MACE-MPA-0 (machine-learned potential) gives In$_4$RhCu (space group I422) an arithmetic mean of the Voigt and Reuss shear moduli of 30.63 GPa, a modulus of elasticity (Hill average) of 80.81 GPa, a second-order elastic constant C$_{11}$ of 119.3 GPa, a second-order elastic constant C$_{12}$ of 69.36 GPa, a second-order elastic constant C$_{13}$ of 49.04 GPa and a second-order elastic constant C$_{33}$ of 103.0 GPa.
HISS predicts that SrZnGa$_4$ (space group P6/mmm) has a near-Fermi-level density of states (DOS, window half-width ≈ 0.2 eV) of 0.353 states/eV per atom.
r2SCAN predicts that AlBNP (space group Pmc2$_1$) ((100) in-plane biaxial strain of +1.5%) has a calculated lowest direct bandgap of 1.407 eV.
LAK predicts that CaPtPb2O6 (space group Cmmm) (remark: doubtful: the average over energy may be far from the value at the Fermi level itself, and can even change the other way) has a near-Fermi-level density of states (DOS, window half-width ≈ 0.2 eV) of 0.188 states/eV per atom.
LDA gives YCuP (space group P$\bar{6}$m2) a heat of formation of -1.13 eV atom⁻¹.
PBEsol predicts that TaTiPd$_4$Zn$_2$ (space group Cmmm) (remark: doubtful: it relaxed to a cell whose proportions differ from the given one's by over 8%) has a total magnetic moment per atom of 0.06 μ_B/atom.
r2SCAN gives Cu3Au-type Mn$_3$Pt a near-Fermi-level density of states (DOS, window half-width ≈ 0.2 eV) of 0.770 states/eV per atom, a mean Fermi speed of 3.263 10⁵ m/s, a spin polarization near E$_F$ of -56.77 % and a largest on-site spin moment of 4.039 μ_B. In the lab, it shows an ordered moment of 3 μB (for Mn, 77 K, neutron powder diffraction).
r2SCAN gives La6Al3Ga2Ge (space group C2) a mean interatomic distance between gallium and its 2 nearest neighbouring atoms of 2.623 angstrom and a mean interatomic distance between germanium and its 2 nearest neighbouring atoms of 2.619 angstrom.
PBEsol predicts that Pt$_2$CuAl (space group P4/mmm) has an in-plane ρλ product of 24.39 10⁻¹⁶ Ω m² and an out-of-plane (c-axis) ρλ product of 16.51 10⁻¹⁶ Ω m².
sX-LDA gives BaMg2Sb2 (space group I4/mmm) (on the lattice of BaMg2Bi2) a calculated energy gap of 0.65 eV.
PET-MAD-S 1.6+D3(BJ) (machine-learned potential) gives Cs$_2$MgH$_4$ (space group I4/mmm) (remark: without LO-TO splitting) a highest-frequency Γ mode without LO–TO splitting of 1121 1/cm.
r2SCAN gives CoAuAg$_2$ (space group R3m) a heat of formation of 0.19 eV atom⁻¹.
rev-vdW-DF2 predicts that Sb$_2$S$_2$Se (space group R$\bar{3}$m) (P = 3 GPa) has a wavenumber of the lowest-lying optical phonon at the Brillouin zone centre (negative if imaginary) of 63.27 1/cm.
LDA predicts that BeCdSe2 (space group I-42d) has a hole effective mass m$_h$* harmonically averaged over directions of 0.350 m_0.
r2SCAN gives TaTe4 (space group P4/mcc) (+1.12% shear strain between [110] and [001]) a wavenumber of the lowest-lying optical phonon at the Brillouin zone centre (negative if imaginary) of 47.38 1/cm.
PBEsol gives TaVW$_2$ (space group P2/m) a calculated energy gap of 0.00 eV.
LDA predicts that InGa$_2$P$_2$Sb (space group Imm2) has a calculated energy gap of 0.00 eV.
r²SCAN+SOC gives Ir$_2$CuAl (space group Fm$\bar{3}$m) a near-Fermi-level density of states (DOS, window half-width ≈ 0.2 eV) of 0.923 states/eV per atom.
LDA predicts that ScAl3N4 (space group Amm2) has a maximum phonon frequency at Γ (simulation cell) of 814.1 1/cm.
PBEsol predicts that ZnS (space group P3m1) has a calculated energy gap of 2.12 eV. As measured, ZnS (sphalerite, F-43m) has a band gap of 3.6 eV (at Γ).
LDA predicts that CuCdScS3 (space group Cm) (remark: doubtful) has a hole effective mass m$_h$* harmonically averaged over directions of 1.275 m_0.
r2SCAN gives AgAlGeSe3S (space group P1) a V/N of 24.6 A^3/atom.
PET-OMAD-S (machine-learned potential) gives V$_2$RhC (space group R3m) a heat of formation of -0.54 eV atom⁻¹.
PBEsol gives Cs$_6$OTe$_2$ (space group P$\bar{3}$m1) (remark: doubtful) a hole effective mass m$_h$* harmonically averaged over directions of 1.090 m_0.
EAM (force field) gives Fe$_3$NiCo$_2$ (space group Cmmm) (remark: doubtful: it relaxed to a cell whose proportions differ from the given one's by over 8%) a bulk modulus B$_0$ of 167 GPa.
r2SCAN predicts that RbSnInBr$_4$Cl$_2$ (space group C2) ((001) in-plane biaxial strain of -0.8%) has a V/N of 37.2 A^3/atom.
N12 gives Sn2Ge9C (space group P3m1) a V/N of 22.9 A^3/atom.
MS-PBEl predicts that Cu$_2$ZrP$_2$ (space group P$\bar{3}$m1) has a calculated energy gap of 0.00 eV.
r2SCAN predicts that CuS (space group P63mc) (+2.4% biaxial strain in the (0001) plane, other dimensions held) (remark: without LO-TO splitting) has a highest-frequency Γ mode without LO–TO splitting of 306 1/cm. Experiment gives CuS (P63/mmc) a highest zone-centre phonon of 475 cm⁻¹ (film, Raman spectroscopy).
HSE06 predicts that Y2HfN3 (space group I4/mmm) has a calculated energy gap of 0.00 eV.
PBEsol gives C40 vanadium disilicide a wavenumber of the lowest-lying optical phonon at the Brillouin zone centre (negative if imaginary) of 156.7 1/cm.
PET-OMAD-S (machine-learned potential) predicts that ordered Cd$_{0.8}$Hg$_{0.2}$Se (space group I$\bar{4}$) has a bulk modulus B$_0$ of 51 GPa.